cuprous hexafluoroantimonate (CuSbF₆) (Fm3̄m, no. 225) by LDA => magnetic moment 0.00 μ_B/atom
HfTiCoIn (P4mm), +2% uniaxial strain along [110] by r2SCAN => magnetic moment 0.38 μ_B/atom
Mn₂FePdNi₂ (P3m1, no. 156) by r2SCAN => magnetic moment 2.06 μ_B/atom
PtNiPb2O6 (R3) by HSE06 => magnetic moment 0.20 μ_B/atom
Fe₅CoAl₂ (Pbam, no. 55) by LAK => magnetic moment 1.86 μ_B/atom
Ba₂PdNiSb₂ (P6̄m2, no. 187), +2.4% biaxial strain parallel to (0001) by LDA => magnetic moment 0.06 μ_B/atom
Rb₂CoF₆ (Fm3̄m, no. 225) by r2SCAN+rVV10 => magnetic moment 0.56 μ_B/atom
Fe₃Sn (P6₃/mmc, no. 194) by HSE06 => magnetic moment 2.10 μ_B/atom; vs lab value: saturation moment per atom 1.7 μB (single crystal, 2 K, SQUID magnetometry)
CrCu₂ZnN (P4/mmm, no. 123), -3% biaxial strain parallel to (001) by r2SCAN => magnetic moment 0.61 μ_B/atom
Fe2AlB2 (Cmmm), spins parallel by r2SCAN => magnetic moment 0.60 μ_B/atom; vs lab value: Fe2AlB2 (orthorhombic Fe2AlB2 type, Cmmm): saturation moment per atom 0.5 μB (powder, SQUID magnetometry)
PtCo₄ (I4/m, no. 87) by TASK => magnetic moment 1.61 μ_B/atom
chromium(III) hydride (CrH₃) (Pm3̄m, no. 221) by r2SCAN => magnetic moment 0.67 μ_B/atom
Ni₂AuZn (P4/mmm, no. 123), at 2.5 GPa by r2SCAN => magnetic moment 0.17 μ_B/atom
Co₅Ni₃ (Cmmm, no. 65) by SCAN+rVV10 (remark: doubtful: the run may have ended in a false, metastable or unconverged electronic or spin state) => magnetic moment 1.40 μ_B/atom
FeCo₉Pt₂ (P3m1, no. 156), +1% biaxial strain parallel to (112̄0) by PBEsol => magnetic moment 1.52 μ_B/atom
Fe₆NO (R3̄, no. 148) by PBEsol => magnetic moment 1.45 μ_B/atom
Pt₅Ni₂ (I4/mmm, no. 139), ε_[110] = +1%, uniaxial by PBEsol => magnetic moment 0.22 μ_B/atom
URhIn (P6̄2m, no. 189) by r2SCAN => magnetic moment 0.76 μ_B/atom
vanadium(IV) sulfide (VS₂) (Fmm2, no. 42) by rev-vdW-DF2 => magnetic moment 0.24 μ_B/atom
UPTe (P4/nmm, no. 129) by PBEsol => magnetic moment 0.53 μ_B/atom; vs lab value: UPTe (I4/mmm): saturation moment per atom 0.4567 μB (5 K, spontaneous moment from easy-axis magnetisation)
BaCrSe₃ (Pm3̄m, no. 221) by HSE06 (remark: not the ground state) => magnetic moment 0.58 μ_B/atom
Cr₂Ru₃Al (P4/mmm, no. 123) by optB88-vdW+SOC => magnetic moment 0.49 μ_B/atom
Mn₃FeCo₂Ni₆ (Pmm2, no. 25), +1% biaxial strain parallel to (001) by HSE06 => magnetic moment 1.81 μ_B/atom
W₂MoVTe₈ (P3m1, no. 156), +1.5% biaxial strain parallel to (0001) by r2SCAN+rVV10 => magnetic moment 0.08 μ_B/atom
GdNiO2 (P4/mmm), at 8 GPa by PBEsol+U => magnetic moment 1.72 μ_B/atom
Co₃Pd (P6̄m2, no. 187) by r2SCAN+rVV10 => magnetic moment 1.46 μ_B/atom
Mn₄Pt₂CuAu (C222, no. 21) by optB88-vdW => magnetic moment 0.02 μ_B/atom
V₃Mn₄Si (R3̄m, no. 166), ε_[11̄00] = -2%, uniaxial by PBEsol => magnetic moment 0.11 μ_B/atom
LiNi₅ (Cmmm, no. 65) by PBEsol => magnetic moment 0.42 μ_B/atom
tetragonal copper nitroprusside (FeCuC₅N₆O), -0.8% biaxial strain parallel to (110) by MS1 => magnetic moment 0.07 μ_B/atom
Ba₂MnO₃ (P3̄m1, no. 164), at 16 GPa by PBEsol => magnetic moment 0.76 μ_B/atom
Au₃CoSn₃ (R3̄, no. 148) by HSE06 => magnetic moment 0.27 μ_B/atom